DFT results

r²SCAN+rVV10 predicts that w-AlN:La with La at 25% of cation sites, located in every other (0001) cation plane (σ = 0, Al36La12N48 supercell) (remark: not checked against measurements) has an a lattice parameter of 3.306 angstrom and a c of 5.388 angstrom.
PBEsol gives perovskite SrTiO3:Ba (3 Ba_Sr per 4 f.u.) (lowest-energy configuration found, zero stress, space group Pm, pseudocubic axes with a ≤ b ≤ c) (remark: not checked against measurements; a lower form of the perovskite cell exists) a unit cell parameter a of 3.960 angstrom, a b-axis length of 3.969 angstrom, a lattice constant c of 3.969 angstrom, a volume per f.u. of 62.36 Å³, a mean interoctahedral B–X–B bond angle of 173.1 ° and a maximum lattice angle deviation from 90° of 0.1 °.
LDA predicts that polar orthorhombic (Pca21) Hf0.5Zr0.5O2 with Y on 6.25% of the cation sites and Ta on 6.25% of the cation sites ((001) film at -2% biaxial strain, one quasi-random Hf14Zr14Y2Ta2O64 cell) (remark: not checked against measurements) has an a lattice parameter of 5.098 angstrom, a b-axis lattice constant of 4.907 angstrom and a c of 5.099 angstrom.
RPBE predicts that CaCo2Si2 (space group I4/mmm) has a unit-cell parameter a of 3.9273 angstrom and a lattice constant c of 10.0031 angstrom. Experiment gives it a = 3.916, c = 9.918 Å (X-ray diffraction).
HSE06 predicts that (Li, Sc)-codoped w-ZnO with Li on 25% and Sc on 25% of cation sites (σ = 0, single SQS configuration, Zn24Li12Sc12O48) (remark: not checked against measurements) has an a lattice parameter of 3.388 angstrom and a c of 4.771 angstrom.
PBEsol gives Al-doped rutile TiO2 with 2 Al replacing Ti and 1 O vacancy per 8 formula units (film orientation: (101), strain: 50% of that for lattice match to MoO2, configuration: lowest-energy found, space group: P1, axes: ideal rutile) (remark: not checked against measurements) a unit cell parameter a of 4.577 angstrom, a b-axis length of 4.698 angstrom, a lattice constant c of 2.927 angstrom, a volume per f.u. of 31.44 Å³ and a maximum lattice angle deviation from 90° of 2.2 °.
PBEsol gives rs-Al0.83Sc0.17N with 2.08 cation% In (σ = 0, single SQS configuration, Al39Sc8InN48) (remark: not checked against measurements) an a lattice parameter of 4.147 angstrom.
r²SCAN+rVV10 gives B3-type GaN with cation-site occupancies of 4.17% Mg and 4.17% Zr (σ = 0, single SQS configuration, Ga44Mg2Zr2N48) (remark: not checked against measurements) an a lattice parameter of 4.519 angstrom.
PBEsol gives wz-ZnO with Mg on 50% of all cation sites, added plane by plane to adjacent (0001) layers (σ = 0, Zn24Mg24O48 supercell) (remark: not checked against measurements) an a lattice parameter of 3.261 angstrom and a c of 5.137 angstrom.
PBEsol predicts that wurtzite AlN with Er on 33.3% of the cation sites (stress-free, one quasi-random Al32Er16N48 cell) (remark: not checked against measurements) has an a lattice parameter of 3.338 angstrom and a c of 5.142 angstrom.
PBEsol gives w-AlN:Sc with Sc at 25% of cation sites (σ = 0, single SQS configuration, Al36Sc12N48) an a lattice parameter of 3.226 angstrom and a c of 4.990 angstrom.
PBEsol gives the 24-formula-unit anatase TiO2 cell containing 2 Al_Ti and 1 oxygen vacancy (V_O) (lowest-energy configuration found, relaxed to zero stress, space group P2/m, parent anatase axes with a ≤ b) (remark: not checked against measurements) a unit cell parameter a of 3.737 angstrom, a b-axis length of 3.799 angstrom, a lattice constant c of 9.598 angstrom, a volume per f.u. of 34.07 Å³ and a maximum lattice angle deviation from 90° of 0.3 °.
PBEsol gives w-AlN:In with In at 8.33% of cation sites (film orientation (0001), 0% biaxial strain, Al44In4N48 simulation cell, one quasi-random structure) (remark: not checked against measurements) an a lattice parameter of 3.146 angstrom and a c of 5.048 angstrom.
RPBE predicts that Mg2Rh (space group I4/mmm) has a unit-cell parameter a of 3.233 angstrom and a lattice constant c of 10.288 angstrom.
PBEsol gives (Mg, Si)-codoped w-AlN with Mg on 8.33% and Si on 8.33% of cation sites (film orientation (0001), +3% biaxial strain, Al40Mg4Si4N48 simulation cell, one quasi-random structure) (remark: not checked against measurements) an a lattice parameter of 3.212 angstrom and a c of 4.888 angstrom.
PBEsol predicts that Mg-substituted polar orthorhombic Hf0.5Zr0.5O2 with Mg on 6.25% of cation sites and 3.12% of the O sites vacant to compensate it (film orientation (111), +2% biaxial strain, Hf15Zr15Mg2O62 simulation cell, one quasi-random structure) (remark: not checked against measurements) has an a lattice parameter of 5.262 angstrom, a b-axis lattice constant of 5.083 angstrom and a c of 5.083 angstrom.
r²SCAN+rVV10 gives rock salt Al0.83Sc0.17N with Y on 2.08% of the cation sites (stress-free, one quasi-random Al39Sc8YN48 cell) (remark: not checked against measurements) an a lattice parameter of 4.152 angstrom.
r2SCAN gives w-GaN:In with In at 33.3% of cation sites (film orientation (0001), +2% biaxial strain, Ga32In16N48 simulation cell, one quasi-random structure) (remark: not checked against measurements) an a lattice parameter of 3.370 angstrom and a c of 5.297 angstrom.
r²SCAN+rVV10 predicts that rock salt GaN with Ti on 12.5% of the cation sites and compensating vacancies on 4.17% of the cation sites (stress-free, one quasi-random Ga40Ti6N48 cell) (remark: not checked against measurements) has an a lattice parameter of 4.216 angstrom.
LDA predicts that w-GaN:La with La at 25% of cation sites (σ = 0, single SQS configuration, Ga36La12N48) (remark: not checked against measurements) has an a lattice parameter of 3.345 angstrom and a c of 5.355 angstrom.
LDA predicts that Ruddlesden-Popper-type Ca3Zr2O7 ((001) film at +2% biaxial strain, space group Cmc21, the ideal Ruddlesden-Popper cell's axes a ≤ b) (remark: not checked against measurements) has a unit cell parameter a of 4.066 angstrom, a b-axis length of 4.066 angstrom, a lattice constant c of 19.181 angstrom, a volume per f.u. of 158.56 Å³ and a mean interoctahedral B–X–B bond angle of 146.4 °.
HSE06 predicts that GaN (wurtzite), Hf content 18.8% of cation sites, compensating cation vacancies 6.25% of cation sites (σ = 0, single SQS configuration, Ga36Hf9N48) (remark: not checked against measurements) has an a lattice parameter of 3.273 angstrom and a c of 5.167 angstrom.
PBEsol predicts that rocksalt MgO ((111) film at 0% biaxial strain, space group Fm-3m, pseudocubic axes a ≤ b ≤ c) (remark: not checked against measurements) has a unit cell parameter a of 4.211 angstrom, a b-axis length of 4.211 angstrom, a lattice constant c of 4.211 angstrom and a volume per f.u. of 18.66 Å³.
HSE06 predicts that wurtzite AlN with O on 6.25% of the anion sites and compensating vacancies on 2.08% of the cation sites (stress-free, Al47N45O3 cell) (remark: not checked against measurements) has an a lattice parameter of 3.106 angstrom and a c of 4.958 angstrom.
PBEsol gives Ba-substituted polar orthorhombic HfO2 with Ba on 3.12% of cation sites and 1.56% of the O sites vacant to compensate it (film orientation (111), +2% biaxial strain, Hf31BaO63 simulation cell, one quasi-random structure) (remark: not checked against measurements) an a lattice parameter of 5.296 angstrom, a b-axis lattice constant of 5.063 angstrom and a c of 5.099 angstrom.
PBEsol predicts that Al0.75Sc0.25N (wurtzite), Hf content 6.25% of cation sites, compensating cation vacancies 2.08% of cation sites (film orientation (0001), -1% biaxial strain, Al32Sc12Hf3N48 simulation cell, one quasi-random structure) (remark: not checked against measurements) has an a lattice parameter of 3.249 angstrom and a c of 4.965 angstrom.
HSE06 predicts that Al0.67Sc0.33N (wurtzite), Hf content 18.8% of cation sites, compensating cation vacancies 6.25% of cation sites (σ = 0, single SQS configuration, Al20Sc16Hf9N48) (remark: not checked against measurements) has an a lattice parameter of 3.488 angstrom and a c of 4.569 angstrom.
r2SCAN gives the wurtzite polymorph of Al0.67Sc0.33N with P substituting for 8.33 of every 100 anions (σ = 0, single SQS configuration, Al32Sc16P4N44) (remark: not checked against measurements) an a lattice parameter of 3.321 angstrom and a c of 5.105 angstrom.
LDA gives polar orthorhombic (Pca21) HfO2 with Ni on 9.38% of the cation sites and compensating vacancies on 4.69% of the O sites (stress-free, one quasi-random Hf29Ni3O61 cell) (remark: not checked against measurements) an a lattice parameter of 5.146 angstrom, a b-axis lattice constant of 4.965 angstrom and a c of 4.995 angstrom.
LDA predicts that a perovskite SrTiO3/LaAlO3 (111) superlattice (layers 1 and 1 cation planes thick, unstressed I-4 cell, pseudo-cubic axes ordered a ≤ b ≤ c) (remark: not checked against measurements) has a unit cell parameter a of 3.786 angstrom, a b-axis length of 3.786 angstrom, a lattice constant c of 3.821 angstrom, a volume per f.u. of 54.78 Å³ and a mean interoctahedral B–X–B bond angle of 170.3 °.
r²SCAN+rVV10 predicts that a rutile cell of 8 TiO2 formula units with substitution of 2 In for Ti and 2 F for O (lowest arrangement found, stress-free, space group Amm2, the ideal rutile cell's axes a ≤ b) (remark: not checked against measurements) has a unit cell parameter a of 4.680 angstrom, a b-axis length of 4.680 angstrom, a lattice constant c of 3.061 angstrom, a volume per f.u. of 33.46 Å³ and a maximum lattice angle deviation from 90° of 3.2 °.
LDA gives Ca-substituted polar orthorhombic Hf0.5Zr0.5O2 with Ca on 3.12% of cation sites and 1.56% of the O sites vacant to compensate it (film orientation (001), +1% biaxial strain, Zr16Hf15CaO63 simulation cell, one quasi-random structure) (remark: not checked against measurements) an a lattice parameter of 5.251 angstrom, a b-axis lattice constant of 5.051 angstrom and a c of 5.000 angstrom.